Crystal; Symmetry; System; Functional; Remark; Result; experimental value
BeB2CN4; Pmn2_1, no. 31; temperature: 900; HSE06; -; κ_L along c at 900 K (HSE06, phonon BTE) 115.49 W/(m·K); -
Sr3Mg2CdZn3Sb6; Pnma; (001) surface; r2SCAN; -; surface formation energy 0.48 J/m2; -
Cs3RbPb2Ge2; I-42d; -; r2SCAN+rVV10; -; calculated E_g (direct) 0.90 eV; -
Sc2PbO4; Pnma, no. 62; -; B3LYP; -; calculated band gap 4.01 eV; -
(11-1)-oriented Fe2Ca2N3 surface; C2/m, no. 12; -; r2SCAN; -; surface formation energy 1.00 J/m2; -
SrMgBiH; P4/nmm; (113) surface; r2SCAN; may be polar; surface formation energy 0.65 J/m2; -
Ti3HfCa4Si4O20; P-1, no. 2; -; PBE0, of the electrons alone, at long wavelengths; -; "refractive index anisotropy (Δn) 0.142; refraction index 1.898"; -
TlRh2Zr2Li2Sb; I-42d, no. 122; -; HSE06; -; "calculated E_g (direct) 1.67 eV; calculated fundamental gap including spin–orbit effects 1.56 eV"; -
Li2InAlSi2; I-42d; -; DD-r2SCANH with spin-orbit coupling; -; DD-r2SCANH minimum direct gap minus fundamental gap 0.00 eV; -
InMg2AgSe4; Cm, no. 8; -; r2SCAN+rVV10; -; magnetic moment per atom 0.00 μ_B/atom; -
CdPtNiMgCa8; Imm2, no. 44; -; r2SCAN; -; "modulus of rigidity 13 GPa; Young's modulus (Y) 33 GPa"; -
KCrF3; Pnma; -; HSE06; -; calculated E_g (direct) 3.69 eV; -
Ga5P3Se3; Pmm2, no. 25; -; r2SCAN+rVV10; -; bulk modulus K 63 GPa; -
MgNiO2; R-3m; -; r2SCAN+U+rVV10; -; ΔE_f -2.14 eV/atom; -
delafossite AgScO2; R-3m; -; r2SCANh; -; "high-frequency dielectric constant 4.98; lowest optical phonon frequency at Γ 94 cm⁻¹; ω_max(Γ) with LO–TO splitting 703 cm⁻¹"; -
silver bismuth sulphide; R-3m, no. 166; -; r2SCAN; -; magnetic moment per atom 0.00 μ_B/atom; -
ReW2TaS8; Pmmn, no. 59; -; HSE06; -; calculated band gap 1.50 eV; -
Ge5P6; C2/m; (40-1) surface; r2SCAN; may be polar; surface formation energy 0.09 J/m2; -
Mg2PN3; Cmc2_1, no. 36; -; HSE06; -; calculated band gap 5.06 eV; band gap = 5.0 eV (powder, diffuse reflectance)
(111)-oriented Ta4Cu2O11 surface; C2/c, no. 15; -; r2SCAN+U; -; surface formation energy 1.17 J/m2; -
SnGe4Si2; P-1, no. 2; -; r2SCAN; -; bulk modulus K 72 GPa; -
RhRuMnV; F-43m, no. 216; -; r2SCAN; -; volume per atom 13.7 Å³/atom; -
La3Cu3Sb4; I-43d; -; HSE06; -; calculated E_g (direct) 0.56 eV; -
SnZnHg2Cs2Sb4; P4_2/mcm, no. 132; -; HSE06; -; "density ρ 6.33 g/cc; signed distance to the hull of all other phases (positive above) 103 meV/atom"; -
GeSiAs2; Cm; -; r2SCAN; -; volume per atom 45.6 Å³/atom; -
HfCu6O8; Fm-3m, no. 225; temperature: 300, grain: 50; Boltzmann equation in PET-OMat, on a structure that the potential relaxed and DFT didn't; -; "relative coherence contribution to the lattice thermal conductivity at 300 K (BTE, machine-learned potential) 3.59 %; fraction of the scattering of heat-carrying phonons arising from four-phonon (4ph) processes at 300 K in a Boltzmann transport calculation with a machine learning interatomic potential (MLIP) 6.4 %; phonon mean-free-path at a normalised accumulated thermal conductivity of 0.5 at 300 K (Peierls–Boltzmann equation, ML interatomic potential) 64.4 nm; phonon thermal conductivity along a at 300 K from the BTE with MLIP force constants 8.41 W/(m·K); lattice thermal conductivity κ_b at 300 K from BTE calculations with an ML potential 8.41 W/(m·K); lattice thermal conductivity along [001] at 300 K obtained by solving the BTE with MLIP force constants 8.41 W/(m·K)"; -
Zr5YO12; P1, no. 1; -; r2SCAN; -; highest magnetic moment on any atom 0.46 μ_B; -
L10 InMg; -; -; r2SCAN; -; "width of the energy window where the principal components of Re ε differ in sign 0.10 eV; metric chroma (C*) 2; L* 93; a* (+ red, − green) -1; b* value 0.0; lowest plasma energy ħω_p over all polarisations 9.11 eV"; -
TaTiO4; Cmmm, no. 65; -; r2SCAN+U; -; ΔE_f -3.19 eV/atom; -
Al4CuLi; I4/mmm, no. 139; -; r2SCAN; -; magnetic moment per atom 0.00 μ_B/atom; -
ordered Hf0.5Zr0.5Au2; P4/mmm, no. 123; -; r2SCAN; -; ΔE_f -0.62 eV/atom; -
SnZrO4; Pmn2_1, no. 31; -; r2SCAN; -; signed distance to the hull of all other phases (positive above) 35 meV/atom; -